Simulation summary

wurtzite Si0.5Ge0.5, (10-10) face, 6.8 Å film, hydrogen-capped / HSE06@PBE / electron affinity 3.22 eV
Cs2YAgF6 (Fm-3m, cubic), (110) face, 13.3 Å film / r2SCAN+D3(BJ) (remark: doubtful: it includes the strain energy of another functional's geometry) / surface energy 0.41 J/m2
Sc2O3 (R-3c, rhombohedral), As_{O}, 1 in 24 / SevenNet-0 (machine-learned potential) / substitution energy 8.21 eV
ZrTi2N3 (Immm, orthorhombic), (010) face, 8.8 Å film / PBE / surface energy 1.28 J/m2
rutile NiF2 (P42/mnm) / PBEsol / largest spin moment on one atom 1.584 μB; vs measured: ordered moment 1.96 μB (rutile with small orthorhombic distortion below TN, single crystal, for Ni, 10 K, high-energy nonresonant magnetic x-ray diffraction)
Li4OI2, nanosheet / HSE06 / theoretical widest gap near the Fermi level 5.392 eV / theoretical gap between filled and empty levels 5.392 eV
In2Ga2SbP3 (Fmm2, orthorhombic) / PBE (remark: doubtful: it includes the strain energy of another functional's geometry) / energy of formation -0.23 eV/atom
Pt2CuAl (P4/mmm, tetragonal), neutral V_{Pt}, 32-atom cell / PBEsol / density of states within about 0.4 eV of the Fermi level 0.242 states/eV per atom
1T-VTe2, nanosheet, 1 layer / optB86b-vdW (remark: doubtful: it includes the strain energy of another functional's geometry) / energy of formation -0.20 eV/atom
MgCo6Ge6 (P6/mmm, hexagonal) / LDA / theoretical band gap 0.00 eV
WMoSTe3 (C2/m, monoclinic), nanosheet, 2 layers / r2SCAN / ionization energy 5.26 eV
Hf3SnSi2Ge2O16 (Pmm2, orthorhombic) / vdW-DF-cx / mean electron mass 0.37 m_e
SiC (C2/m, monoclinic), (100) face, 10.0 Å film / PBEsol / theoretical smallest direct gap 1.012 eV; vs measured: bulk SiC (cubic, F-43m): smallest direct gap 6.0 eV (300 K)
fluorite-type CoSi2, (110) face, 7.5 Å film / PBE / density of states within about 0.2 eV of the Fermi level 0.641 states/eV per atom
Ta2NbCN2 (P1, triclinic) / PBE / density of states within about 0.4 eV of the Fermi level 0.232 states/eV per atom
Ta3MoSe8 (Cm, monoclinic) / r2SCAN+D3(BJ) / density of states within about 0.4 eV of the Fermi level 0.532 states/eV per atom
In6SbAs4P (Cm) / MACE-MPA-0+D3(BJ) (machine-learned potential) / energy of formation -0.16 eV/atom
In3Al3SbP2As3 (P31m, trigonal) / SevenNet-0 (machine-learned potential) / volume 26.3 Å³/atom
RuPtGeSi (P21, monoclinic), neutral V_{Si}, 32-atom cell, from the pure elements / PBE / defect formation energy 1.12 eV
TaW3Si8 (Fmmm, orthorhombic), Al_{Si} (next to 5 Si, 1 Ta and 4 W), 1 in 16 / PET-OMat-S (machine-learned potential) / substitution energy 0.30 eV
GaAlAs2 (P3m1) / PET-MAD-S 1.6+D3(BJ) (machine-learned potential) / energy of formation -0.51 eV/atom
Ga5AlP3As3 (P1), neutral As-on-P antisite (site 1 of 3), 36-atom cell, from the pure elements / r2SCAN+rVV10 (remark: doubtful: it includes the strain energy of another functional's geometry) / defect formation energy 0.14 eV
rocksalt HfN, (001) face, 9.0 Å film / PBEsol / work function 2.26 eV; vs measured: HfN (Fm-3m): work function 3.7 eV
Fe3Ni (Fm-3m, cubic), (110) face, 4.0 Å film / PBEsol / density of states within about 0.2 eV of the Fermi level 1.049 states/eV per atom / spin polarisation near the Fermi level -63.63 % / largest spin moment on one atom 2.781 μB